Simulation summary

Compound; Space group; System; observed; Theory; Remark; Result
TlIO4; I41/a; neutral vacancy on the O sublattice, 24-atom cell; -; HSE06; -; "theoretical maximum gap around the Fermi energy 2.950 eV; theoretical E_gap (HOMO-LUMO) 2.950 eV"
Cu2HgI4 (copper mercury iodide); P-42m; substitutional In on the Hg site, 1 in 4; Cu2HgI4 (I-42m): band gap = 1.96 eV (film, optical measurement); HSE06; doubtful: the moment doesn't fit the electron count, so bands are partly filled on this k-mesh; "theoretical maximum gap around the Fermi energy 0.992 eV; theoretical E_gap (HOMO-LUMO) 0.000 eV; net spin magnetic moment per cell 0.500 μ_B; largest on-site spin moment 0.157 μ_B"
HgZn5Se2Te4; P3; neutral Hg-on-Zn antisite (next to 2 Se and 2 Te), 36-atom cell; -; HSE12; -; "theoretical maximum gap around the Fermi energy 1.741 eV; theoretical E_gap (HOMO-LUMO) 1.741 eV"
SrAlVO5; C2/c; neutral V-on-Sr antisite, 32-atom cell; -; HSE06; -; "theoretical maximum gap around the Fermi energy 1.889 eV; theoretical E_gap (HOMO-LUMO) 1.889 eV; net spin magnetic moment per cell 3 μ_B"